First-principles data

cubic Mg3 O4 Zn1 [No. 221] by WC -> volume 9.6 Å³/atom
orthorhombic BaZnO2 (barium zinc oxide) [No. 63], (010) in-plane biaxial strain of +2% by mBEEF -> volume 16.2 Å³/atom; vs expt.: unstrained BaZnO2 (P3121): volume 16.84 Å³/atom (diffraction)
cubic In2 N1 Ti6 [No. 225] by rev-vdW-DF2 -> volume 16.1 Å³/atom
monoclinic Bi1 I6 Rh1 [No. 5], -2.25% [100] uniaxial strain by SevenNet-l3i5+D3(BJ) (machine-learned potential) -> volume 36.9 Å³/atom
cubic perovskite CsYbCl3 [No. 221] by DFT (r2SCAN) -> volume 31.7 Å³/atom
laitakarite (Bi4Se2S), under an applied pressure of 1.5 GPa by HSE06+D3(BJ) -> volume 27.2 Å³/atom
monoclinic Ga1 Ge1 In1 Te3 [No. 5] by DFT (r2SCAN) -> volume 27.4 Å³/atom
monoclinic S3 Se1 Sn1 Zr1 [No. 8] by r2SCAN+D3(BJ)-ATM -> volume 24.2 Å³/atom